DFT results

| Formula | Space group | Case | Theory | Remark | Result | measured |
|---|---|---|---|---|---|---|
| SrSnO3 | P4/mbm | - | MACE-MPA-0 (machine-learned potential) | - | volume 13.7 Å3/atom | SrSnO3 (Pnma): volume = 13.13 Å³/atom (diffraction) |
| L11 CoPt | - | - | DFT-PBE | - | volume 13.6 Å3/atom | CoPt (P4/mmm): volume = 13.34 Å³/atom (diffraction) |
| Ba2ZrTiO6 | Pmm2, No. 25 | ε_biax = -1.5% in the (001) plane | DFT-PBE | - | average electron effective mass 0.73 m₀ | - |
| half-Heusler TaFeSb | F-43m, No. 216 | ε_biax = -0.5% in the (001) plane | DFT-PBEsol | - | directional harmonic mean hole mass ⟨1/mh*⟩⁻¹ 0.944 m₀; strain energy 1.121 meV per atom; mean in-plane stress σ∥ (positive = tensile) -2.039 GPa | - |
| TiMoP | Pmn21, No. 31 | ε_biax = +2.4% in the (001) plane | optB86b-vdW | - | DOS near EF (about ±0.4 eV) 0.599 states/eV per atom | - |
| Mg5ZnO6 | P-6m2 | - | PBE+rVV10L | - | directional harmonic mean hole mass ⟨1/mh*⟩⁻¹ 2.790 m₀ | - |
| Cs2PdI6 | I4/mmm, No. 139 | ε_biax = -0.5% in the (001) plane | WC | - | volume 38.8 Å3/atom | - |
| NaAg4Sb2 | R-3m, No. 166 | - | DFT (r2SCAN) | - | DOS near EF (about ±0.2 eV) 0.279 states/eV per atom | - |
| FeGe2 | P4/mmm | - | MACE-MPA-0 (machine-learned potential) | - | lowest zone-center optical phonon frequency (negative if imaginary) 111.5 cm^-1 | - |
| CrO | P42/mmc, No. 131 | ε_biax = +1.6% in the (001) plane | DFT (r2SCAN) | doubtful | directional harmonic mean hole mass ⟨1/mh*⟩⁻¹ 5.707 m₀ | - |
| alpha-CaF2 | - | ε_[001] = -0.5%, uniaxial | PBE0@PBE | - | computed direct band gap 10.27 eV | unstrained CaF2 (Fm-3m): smallest direct gap = 12.1 eV (far-UV reflectance) |
| AlB3P4 | P-43m, No. 215 | ε = +4.5% along [111], all other strain components zero | DFT (LDA) | doubtful | strain energy 23.25 meV per atom | - |
| hcp Mg | P63/mmc, No. 194 | at 4 GPa | MACE-MPA-0 (machine-learned potential) | without LO-TO splitting | highest-frequency Γ mode without LO–TO splitting 261 cm^-1 | Mg (hcp, P63/mmc) at ambient pressure: highest zone-centre phonon = 7.23 THz, or 241 cm⁻¹ (290 K, Γ3+ mode, from force-constant fit to measured phonon data) |
| SrCdAlSi2 | P3m1, No. 156 | - | revTPSS | - | computed energy gap 0.00 eV | - |
| TiV2WN4 | Pmm2, No. 25 | - | DFT-PBE | - | longest W bond length in the first coordination shell 2.124 Å | - |
| Zr2Al3C4 | P63/mmc, No. 194 | - | MACE-MPA-0 (machine-learned potential) | - | E_form -0.53 eV/atom | - |